DFT results

Calculations on CdHgZn3S3Te2 (Cm) with vdW-DF-cx yield a calculated Eg (direct) of 0.281 eV.
Calculations on MgGa2Se4 (P-42m) with DFT-HSE06 yield a calculated Eg (direct) of 2.259 eV. Experiment gives MgGa2Se4 (defect chalcopyrite-like, tetragonal, I-4) a band gap of 2.96 eV (powder, 300 K, UV-Vis-NIR diffuse reflectance).
With DFT-r2SCAN, we obtain for SrAgSCl (P4/nmm) (+1.2% uniaxial strain along [001]) a calculated Eg (direct) of 1.639 eV.
Calculations on LiTlZrF6 (P312) with DFT-HSE06 yield a calculated Eg (direct) of 6.874 eV.
Calculations on In3Al2AsSb4 (R3m) with DFT-HSE06 yield a calculated Eg (direct) of 0.308 eV.
Calculations on Cd₄HgSe₅ (cadmium mercury selenide) (#160) (pressurized to 2 GPa) with PBEsol0+SOC yield a calculated Eg (direct) of 1.458 eV.
Calculations on InGaAlBN₄ (#82) with DFT-HSE06 yield a calculated Eg (direct) of 3.145 eV.
Calculations on half-Heusler LiZnP (pressurized to 9 GPa) with DFT-HSE06 yield a calculated Eg (direct) of 3.168 eV.